DFT results

CV2 (#164) was studied in r²SCAN (remark: without LO-TO splitting), where its highest phonon wavenumber at q = 0 (without LO–TO splitting) equals 684 cm-1.

Within r²SCAN, PbMgZn2Se2Te2 (Cm) (remark: without LO-TO splitting) is found to have a highest phonon wavenumber at q = 0 (without LO–TO splitting) of 260 cm-1.

Within GGA-PBEsol, CdHgZn2S4 (#160) (remark: without LO-TO splitting) is found to have a highest phonon wavenumber at q = 0 (without LO–TO splitting) of 331 cm-1.

filled β-cristobalite-type CsTaN2 (#227) was studied in LDA (remark: without LO-TO splitting), where its highest phonon wavenumber at q = 0 (without LO–TO splitting) equals 1147 cm-1.

CdZn4S4Te (#160) was studied in Stillinger-Weber (force field) (remark: without LO-TO splitting), where its highest phonon wavenumber at q = 0 (without LO–TO splitting) equals 447 cm-1.

Within SevenNet-0 (machine-learned potential), Na2ZnO2 (#139) (remark: without LO-TO splitting) is found to have a highest phonon wavenumber at q = 0 (without LO–TO splitting) of 683 cm-1.

Within rVV10, ordered Zr0.5Ti0.5S2 (#10) (remark: without LO-TO splitting) is found to have a highest phonon wavenumber at q = 0 (without LO–TO splitting) of 332 cm-1.

cinnabar-type HgSe (-1.5% (11-20) biaxial strain) was studied in rVV10 (remark: without LO-TO splitting), where its highest phonon wavenumber at q = 0 (without LO–TO splitting) equals 200 cm-1. In the lab, unstrained HgSe (F-43m) shows a highest zone-centre phonon of 133 cm⁻¹ (90 K, Raman scattering).

Within r²SCAN, Ga2Al2PN3 (#25) (remark: without LO-TO splitting) is found to have a highest phonon wavenumber at q = 0 (without LO–TO splitting) of 686 cm-1.

Within PET-OMAD-S (machine-learned potential), WMoGeSi3 (Cm) (remark: without LO-TO splitting) is found to have a highest phonon wavenumber at q = 0 (without LO–TO splitting) of 404 cm-1.

Within PET-OMAD-S (machine-learned potential), SnPbGe4 (#44) (strained +4.5% in shear between [010] and [100]) (remark: without LO-TO splitting) is found to have a highest phonon wavenumber at q = 0 (without LO–TO splitting) of 260 cm-1.

Within r²SCAN, Hf2S (#194) (+1.5% (0001) biaxial strain) (remark: without LO-TO splitting) is found to have a highest phonon wavenumber at q = 0 (without LO–TO splitting) of 311 cm-1.